Computed values

orthorhombic lithium manganese(III) oxide (LiMnO2) in Fddd
functional: HSE
theoretical widest gap near the Fermi level: 3.519 eV
theoretical gap between filled and empty levels: 3.519 eV
largest spin moment on one atom: 3.454 μB
experimental value: LiMnO2 (Pmmn): ordered moment = 3.69 μB (for Mn, at 11 K, by neutron diffraction, on a powder)

tetragonal Pd8Zn2P (palladium zinc phosphide) in P4/mmm, neutral Pd-on-Zn antisite, 44-atom cell, from the pure elements
functional: HSE
remark: doubtful: it includes the strain energy of another functional's geometry
formation energy: 1.3 eV

Au4Cu5Zn in C2/m, (100) surface, 13.4 Å film
functional: r2SCAN+SOC
remark: doubtful: it includes the strain energy of another functional's geometry
surface energy: 1.3 J/m2

scandium triiodide (ScI3), Lu replacing Sc in a sheet, 1 in 8
functional: N12-SX
electron affinity: 3.5 eV